FePtSe₄ [P2₁/c, No. 14]; HSE (remark: doubtful: it relaxed to a cell whose proportions differ from the given one's by over 8%); calculated band gap: 0.5 eV
CdGeTeO₆ [P3̄1m, No. 162], -1.5% (0001) biaxial strain, out-of-plane dimension fixed; HSE06+D3(BJ); calculated band gap: 0.0 eV
NiPS3 [C2/m], +1% uniaxial strain along [100]; rev-vdW-DF2; calculated band gap: 0.3 eV; vs lab value: unstrained NiPS3 (C2/m): band gap = 1.6 eV
LaAgSeSO₈ [P3m1, No. 156]; GW (G0W0 from r2SCAN); calculated band gap: 5.9 eV